formula; symmetry; case; functional; volume [Å³/atom]; measured
ordered AlAs₀.₄P₀.₆; R3m; under biaxial strain of -0.75% in the (0001) plane; PBEsol; 21.2; -
ordered Ta₄CoSi₀.₅Ge₀.₅; P422; -; r2SCAN; 15.9; -
TaMoC₂; P6̄; -; PBEsol; 11.3; -
YAuSe2; R-3m; -; PET-OMat-S (machine-learned potential); 31.1; -
half-Heusler ZrRhSb; -; under biaxial strain of +1.5% in the (110) plane; SCAN+rVV10; 20.8; -
PtNiO₄; P2/m; -; r2SCAN+D3(BJ); 10.7; -
Si2CGe; P63mc; -0.75% biaxial strain in the (0001) plane; r2SCAN; 15.0; -
CaMg; Pm3̄m; -; AM05; 30.5; -
Heusler LiRh₂Si; -; -; AM05; 11.7; -
ordered Mg₀.₅Cd₀.₅Se₀.₇₅Te₀.₂₅; Cm; -; PBEsol; 22.7; -
Ti₆FeRuRh₄; I4/mmm; -; r2SCAN; 14.4; -
Ru₂CuAl; P4/mmm; -; r2SCAN-L; 13.1; -
Pt₂AgGa₂; P3̄m1; -; r2SCAN-L; 17.5; -
Ta₆C₅; C2/m; under biaxial strain of +1% in the (001) plane; BEEF-vdW; 12.2; -
Sr₄ZnO₅; I4/mmm; -; MACE-MPA-0 (machine-learned potential); 16.4; -
La3FeSb; P4mm; -; PET-OMat-S (machine-learned potential); 29.0; -
Au₂CuAl; P4/mmm; -; LDA; 14.7; -
CdHOBr; P6₃mc; under biaxial strain of +1.5% in the (0001) plane; PBEsol; 16.2; -
Y₃Cd₂Ag; P4/mmm; -; WC; 24.3; -
ordered Ba₀.₅Ca₀.₅Te; P4/mmm; -; HSE06; 38.6; -
ScZrCu₂Ga₂; P6̄m2; -; PET-MAD-S 1.6 (machine-learned potential); 16.7; -
Sn4Se5; I4/m; -; MACE-MPA-0 (machine-learned potential); 27.9; -
Cs₃Au₃P₂; R3̄m; -; MACE-MPA-0 (machine-learned potential); 35.8; -
Ti₂Mg; I4/mmm; -; HISS; 18.7; -
ordered Sn₀.₇₅Ge₀.₂₅; Fm3̄m; -; LDA; 23.5; -
Na₂AgAsTe₄; I4̄; -; PBEsol; 31.4; -
β-Sn; -; under biaxial strain of +0.8% in the (100) plane; MACE-MPA-0 (machine-learned potential); 28.6; unstrained Sn (I41/amd): volume 27.05 Å³/atom (diffraction)
CdS; P42/mnm; -; PBEsol; 26.1; CdS (F-43m): volume 24.81 Å³/atom (diffraction)
LaNiGa; C2/m; -; r2SCAN+rVV10; 20.1; LaNiGa (P21/c): volume 20.64 Å³/atom (diffraction)
ordered Sn₀.₇₅Ge₀.₂₅O; R3; -; HSE06; 17.3; -
KInO2; P-3m1; -; PET-MAD-S 1.6 (machine-learned potential); 14.6; -
ordered Cd₂Se₀.₅S₀.₅Po; I4̄; -; PBEsol; 31.4; -